Sn5O6 (P21/c), +2% uniaxial strain along [001] by PBE+D3(BJ) → volume 17.5 Å³ per atom
4H-zinc sulfide (P6_3mc), starting from P63mc structure 1 by PBE+D3 → volume 19.9 Å³ per atom [expt.: volume 19.81 Å³/atom (4-layer polytype, diffraction)]
HgSb2Si (R3m), at 4.5 gigapascals by LDA → volume 27.8 Å³ per atom
B1 lithium fluoride by RPBE+D3 → volume 8.4 Å³ per atom [expt.: volume 8.17 Å³/atom (diffraction)]